According to HSE06, discandium carbide (Sc2C) (space group P-3m1) ((0001) in-plane biaxial strain of -0.5%) has a volume per atom of 17.8 Å^3/atom.

At the rVV10 level, HfZrSnSe6 (space group P312) (remark: without LO-TO splitting) shows a top zone-centre optical mode of 218 cm-1.

According to r²SCAN, B2PAs (space group P-4m2) (sheared by +4.5% between the [100] and [001] axes) has an average nearest-neighbor distance of 1.979 Å, a minimum first-shell coordination distance d_min of As of 2.025 Å and a maximum distance from As to its first-shell neighbors of 2.082 Å.

According to r²SCAN, Tl2PdHgCl6 (space group C2/m) has a m_e* of 1.64 m_e.

At the PET-OMat-S (machine-learned potential) level, PdPt2As2 (space group R-3m) shows a bulk modulus B of 136 GPa.

According to HSE06, Ir3In (space group I4/mmm) (remark: doubtful: it includes the strain energy of another functional's geometry) has a ΔE_f of -0.01 eV/atom.

At the r2SCAN+rVV10 level, In4N2PAs (space group I-4) ((001) plane strained biaxially by +3%, remaining dimensions unchanged) shows an energy relative to the unstrained structure of 21.43 meV/atom and an average in-plane normal stress (+ tensile, − compressive) of 5.393 GPa.

At the PET-MAD-S 1.6+D3(BJ) (machine-learned potential) level, carbon bisulfide (CS2) (space group R-3c) shows a volume per atom of 25.9 Å^3/atom.

At the OFR2 level, CoTeI (space group Pmmn) (+2.4% [100] uniaxial strain, lateral dimensions fixed) shows a density of states within about 0.2 eV of the Fermi energy of 0.400 states/eV per atom.

At the GGA-PBEsol level, Ti2NbGeSi5 (space group C2) shows a volume per atom of 14.3 Å^3/atom.

At the r²SCAN level, BaPtZn (space group P-6m2) shows a basal-plane ρ_e-ph at 300 K of 15.25 μΩ-cm, a c-axis electron-phonon resistivity at 300 K of 32.46 μΩ-cm, an EPC constant λ of 0.231 and an electronic mean free path at T = 300 K of 13.76 nm.

At the WC level, ordered Ga0.5Al0.5N (space group P4/mmm) shows a calculated E_g^dir of 2.222 eV.

At the HSE06 level, Sc3Ru2Si (space group P4/mmm) shows a volume per atom of 16.6 Å^3/atom.

According to r²SCAN, ordered Mg0.5Hg0.5O (space group R-3m) (uniaxial strain ∥ [1-100]: +2%) has an energy relative to the unstrained structure of 1.973 meV/atom and a uniaxial stress (tension positive) of 2.594 GPa.

At the GGA-PBEsol level, ZrAu2Zn (space group P4/mmm) shows a density of states within about 0.2 eV of the Fermi energy of 0.585 states/eV per atom, an average v_F of 6.329 10⁵ m/s, a shear modulus (VRH average) of 38.55 GPa, a Young's modulus (Voigt–Reuss–Hill average) of 106.2 GPa, a single-crystal elastic constant C11 of 156.4 GPa and a single-crystal elastic constant C12 of 137.3 GPa.

According to MACE-MPA-0+D3(BJ) (machine-learned potential), Cs2AcLaTeS3 (space group Pm) has a lowest optical-branch frequency at the BZ center (negative for an imaginary mode) of 35.15 cm-1.

At the revTPSS level, MgZrZn2 (space group Fm-3m) shows a ΔE_f of -0.20 eV/atom.

According to vdW-DF3-opt1, Ca2AuSb (space group P4/mmm) has a volume per atom of 25.1 Å^3/atom.

According to GW (G0W0@HSE06), HfTiS2Se2 (space group P1) has a calculated band gap of 0.90 eV.

According to GGA-PBEsol, MgCd6SeTe6 (space group R3m) has a m_e* of 0.07 m_e.

When ZrGeO4 (I41/a) is measured, the bulk modulus is 238 GPa. At the GAM level, ZrGeO4 (space group Cmmm) shows a bulk modulus B of 184 GPa.

According to r2SCAN+D3(BJ)-ATM, ordered In0.6Al0.4P0.8Sb0.2 (space group R3m) has a ΔE_f of -0.38 eV/atom.

According to r2SCAN+rVV10, LaAg2Al3 (space group P6/mmm) has a density of states within about 0.2 eV of the Fermi energy of 0.261 states/eV per atom.

According to GGA-PBEsol, CsLiHgTe2 (space group I-4m2) has a calculated band gap of 0.73 eV.

According to HSE06, Mg2Y3Zn (space group P-3m1) has a calculated band gap of 0.00 eV.

According to r²SCAN, YCu4Ga2 (space group I4/mmm) has a density of 7.826 g/cm^3, an average nearest-neighbor distance of 2.499 Å, a lattice parameter a of 6.372 Å, a unit cell dimension c of 5.043 Å and an average Ga-site bond length (10 nearest neighbors) of 2.615 Å.

According to PET-OMat-S (machine-learned potential), ordered Si0.4375Ge0.5625 (space group P3m1) (uniaxial strain ∥ [0001]: +1.6%) has an energy relative to the unstrained structure of 2.637 meV/atom and a uniaxial stress (tension positive) of 2.403 GPa.

According to WC, InBNAs (space group R3m) (sheared by +4.5% between the [1-100] and [0001] axes) has a density of states within about 0.2 eV of the Fermi energy of 0.048 states/eV per atom, an energy relative to the unstrained structure of 3.966 meV/atom and a shear stress σ_s of 1.857 GPa.

At the GGA-PBEsol level, ScSi2TaO8 (space group I-4) shows a Debye temperature from elastic constants of 669.4 K.

According to r²SCAN, RaSr2Se3 (space group P-3m1) has a static dielectric constant of 11.2.

Measurements on GeO2 (P42/mnm) find a volume of 9.20 Å³/atom (diffraction). According to vdW-DF-C09, rutile GeO2 (space group P42/mnm) has a volume per atom of 9.7 Å^3/atom.

At the r²SCAN level, Ag2Rh3Zn (space group P4/mmm) shows a magnetic moment of 0.32 μB/atom.